Calculated properties

We ran DFT (PBEsol) on Mo substituting for Sb (Mo_{Sb}) in PtSbSe (No. 156) (1/9 substitution) and found that its density of states within about 0.4 eV of the Fermi level is 0.381 states/eV per atom.

We ran DFT (r2SCAN) on BiSbAs2 (No. 6) and found that its density of states within about 0.4 eV of the Fermi level is 0.125 states/eV per atom.

We ran DFT (r2SCAN) on intermetallic Mg3Ag2Ga9 (No. 12) and found that its density of states within about 0.4 eV of the Fermi level is 0.259 states/eV per atom.

When a neutral O interstitial in Mg4La2IrCu (Amm2) (24-atom cell) is calculated with vdW-DF-cx, the density of states within about 0.4 eV of the Fermi level is 0.575 states/eV per atom.

We ran DFT (r2SCAN) on intermetallic NbW6Mo5 (No. 71) and found that its density of states within about 0.4 eV of the Fermi level is 0.451 states/eV per atom.

We ran WC on Ge substituting for Cu (Ge_{Cu}) (site 1 of 2) in Cu3AsS4 (No. 121) (1/12 substitution) and found that its density of states within about 0.4 eV of the Fermi level is 0.296 states/eV per atom.

We ran DFT (PBEsol) on Fe substituting for Co (Fe_{Co}) (site 4 of 4) in intermetallic IrCo (No. 160) (6.25% Fe doping) (remark: not the ground state) and found that its density of states within about 0.4 eV of the Fermi level is 1.224 states/eV per atom, its spin polarisation near the Fermi level is -17.48 %, its net spin moment of the cell is 27.17 μB and its largest spin moment on one atom is 2.567 μB.

When FePt2Ni (C2/m) is calculated with DFT (r2SCAN), the density of states within about 0.4 eV of the Fermi level is 0.640 states/eV per atom, the spin polarisation near the Fermi level is -56.21 %, the shear modulus (Hill average) is 103.7 GPa, the Young's modulus (Hill average) is 270.7 GPa, the largest spin moment on one atom is 3.503 μB and the Poisson's ratio (Hill average) is 0.305.

When Zn substituting for Al (Zn_{Al}) (5-fold site) in intermetallic Y3Ag3Al8 (No. 12) (1/16 substitution) is calculated with BEEF-vdW, the density of states within about 0.4 eV of the Fermi level is 0.329 states/eV per atom.

We ran DFT-LDA on Sc8Ge3BiTe4 (R-3m) and found that its density of states within about 0.4 eV of the Fermi level is 0.291 states/eV per atom.

We ran DFT (r2SCAN) on a neutral Ir vacancy in IrB (P63/mmc) (32-atom cell) and found that its density of states within about 0.4 eV of the Fermi level is 0.191 states/eV per atom.

We ran r2SCAN+D3(BJ) on Sb substituting for Te (Sb_{Te}) in 1T-silicon ditelluride (1/36 substitution) (remark: doubtful) and found that its density of states within about 0.4 eV of the Fermi level is 0.361 states/eV per atom.

When manganese(IV) oxide (MnO2) (No. 58) is calculated with DFT (PBEsol), the density of states within about 0.4 eV of the Fermi level is 0.272 states/eV per atom and the largest spin moment on one atom is 2.255 μB. Experiment gives MnO2 (rutile, P42/mnm) an ordered moment of 2.34 μB (for Mn, neutron scattering).

We ran DFT (r2SCAN) on Hf substituting for La (site 1 of 2) in LaZnSn (P63/mmc) (1 in 12) and found that its density of states within about 0.4 eV of the Fermi level is 0.301 states/eV per atom.

We ran AM05 on a neutral Co vacancy in CoAl3 (P63/mmc) (32-atom cell) and found that its density of states within about 0.4 eV of the Fermi level is 0.280 states/eV per atom.

When Ni substituting for Cu (Ni_{Cu}) in intermetallic CoCu2Al4 (No. 12) (1/10 substitution) is calculated with DFT (PBEsol), the density of states within about 0.4 eV of the Fermi level is 0.557 states/eV per atom.

We ran DFT (PBEsol) on the barium iridium oxide Ba2IrO4 (No. 123) (remark: not the ground state; doubtful: the moment doesn't fit the electron count, so bands are partly filled on this k-mesh) and found that its density of states within about 0.4 eV of the Fermi level is 0.432 states/eV per atom, its spin polarisation near the Fermi level is -17.27 % and its largest spin moment on one atom is 1.172 μB. In experiments on Ba2IrO4 (I4/mmm), the ordered moment is 0.34 μB (for Ir, muon spin rotation).

We ran hybrid DFT (HSE06) on inverse perovskite Sc3InN and found that its density of states within about 0.4 eV of the Fermi level is 0.390 states/eV per atom.

We ran DFT (r2SCAN) on Ge substituting for Ga (Ge_{Ga}) (4-fold site) in intermetallic CaCoGa4 (No. 63) (3.12% Ge doping) and found that its density of states within about 0.4 eV of the Fermi level is 0.475 states/eV per atom.

We ran DFT-LDA on intermetallic Nb3Ag (No. 225) and found that its density of states within about 0.4 eV of the Fermi level is 0.968 states/eV per atom, its shear modulus (Hill average) is 39.36 GPa, its Young's modulus (Hill average) is 110.5 GPa, its energy of mixing from Nb and Ag in the Im-3m structure is 253.7 meV/atom, its Poisson's ratio (Hill average) is 0.404 and its longitudinal speed of sound in a polycrystal is 5.103 km/s.

When a neutral missing Ta atom (v_{Ta}) (site 3 of 3) in Ta3WS7Se (No. 8) (supercell of 36 atoms) is calculated with hybrid DFT (HSE06), the density of states within about 0.4 eV of the Fermi level is 0.424 states/eV per atom.

We ran r2SCAN+rVV10 on Hf substituting for Sc in ScCu3Ga2 (P63/mmc) (1 in 6) and found that its density of states within about 0.4 eV of the Fermi level is 0.333 states/eV per atom.

We ran r2SCAN+rVV10 on a neutral missing In atom (v_{In}) in palladium nickel indium antimonide PdNi2InSb (No. 156) (supercell of 30 atoms) and found that its density of states within about 0.4 eV of the Fermi level is 0.559 states/eV per atom.

When neutral Ni on the Cr site (Ni_{Cr}) in intermetallic Cr2Ir9Ni (No. 123) (supercell of 48 atoms) is calculated with SOGGA11, the density of states within about 0.4 eV of the Fermi level is 1.057 states/eV per atom, the spin polarisation near the Fermi level is 5.78 %, the net spin moment of the cell is 1.855 μB and the largest spin moment on one atom is 0.986 μB.